wurtz-kesterite Li2CoSnS4: calculated and measured properties

Density
- calculated, DFT-PBE: 3.09 g/cm³
- calculated, DFT-r2SCAN: 3.13 g/cm³
- lab: 3.139 g/cm³ (monoclinic, calculated from X-ray cell)

Volume
- calculated, DFT-PBE: 21.51 Å³/atom
- calculated, DFT-r2SCAN: 21.21 Å³/atom
- lab: 21.15 Å³/atom (296 K, diffraction)

Band gap
- calculated, DFT-PBE: 0.68 eV
- calculated, DFT-r2SCAN: 1.53 eV
- calculated, DFT-HSE06: 3.03 eV
- lab: 2.42 eV (monoclinic)